Simulation summary

* MoSe2: monolayer MoSe2 with 1 F, 1 Mo and 1 O added, and 1 Se removed, structure ce14ea: r²SCAN energy relative to the starting structure -6.31 eV
* orthorhombic lithium titanium oxyphosphate (No. 33): r²SCAN formation energy per atom -2.78 eV/atom
* Si: silicon with 1 C, 2 O and 1 H added, and 1 Si removed, structure e5a2b8: r²SCAN energy relative to the starting structure 0.38 eV
* (111)-oriented CsCl-type thallium monobromide surface: r²SCAN+rVV10 specific surface energy 0.30 J/m2
* monoclinic BaPH (No. 11): r²SCAN+rVV10 calculated bandgap energy 0.90 eV
* rhombohedral radium actinium oxide Ra3Ac4O9 (No. 146): r²SCAN volumetric mass density 8.15 g cm⁻³, cohesive energy of the solid 5.90 eV/atom
* trigonal magnesium hafnium tantalum oxide Mg2HfTa6O11 (No. 164): r²SCAN calculated bandgap energy 0.16 eV
* YBeGe (P63/mmc), (10-12) surface: r²SCAN+rVV10 vacuum work function 3.83 eV
* orthorhombic LiLa2Rh2 intermetallic (No. 71): r²SCAN atomic volume 21.7 A^3/atom
* orthorhombic ZnSbO2Cl (No. 63): r²SCAN+D4 volumetric mass density 3.97 g cm⁻³
* orthorhombic barium lanthanum aluminum germanide BaLa2Al2Ge2 (No. 44): r²SCAN calculated bandgap energy 0.00 eV
* cubic Laves phase Pt2Na: r²SCAN atomic volume 17.6 A^3/atom; vs experiment: volume = 17.45 Å³/atom (diffraction)